{"formula": "W2SeTe3", "sg": "P21/m", "xc": "optB88-vdW", "ΔEf [eV atom⁻¹]": -0.14}
{"formula": "BiTeBr", "sg": "P63mc", "xc": "r2SCAN+D3(BJ)", "ΔEf [eV atom⁻¹]": -0.64, "lab value": "BiTeBr (P3m1): formation enthalpy = -127.2 kJ/mol, or -0.4394 eV/atom (298 K, from decomposition vapour pressure data)"}
{"formula": "Pb4SSe2Te", "sg": "Pm", "xc": "PET-OMat-S (machine-learned potential)", "remark": "doubtful: it includes the strain energy of another functional's geometry", "ΔEf [eV atom⁻¹]": -0.50}
{"formula": "Fe2Co2Ni", "sg": "I4mm", "xc": "GGA-PBEsol", "ΔEf [eV atom⁻¹]": 0.07}
{"formula": "BaAl2HfO6", "sg": "R32", "xc": "r²SCAN", "ΔEf [eV atom⁻¹]": -3.21}
{"formula": "MoTiS4", "sg": "Cmmm", "xc": "PET-OMAD-S (machine-learned potential)", "ΔEf [eV atom⁻¹]": -0.89}
{"formula": "ScIn2AlN4", "sg": "P3m1", "xc": "LDA", "ΔEf [eV atom⁻¹]": -0.97}
{"formula": "HfMoZr2Te8", "case": "sheet", "xc": "PET-OMat-S (machine-learned potential)", "ΔEf [eV atom⁻¹]": -0.65}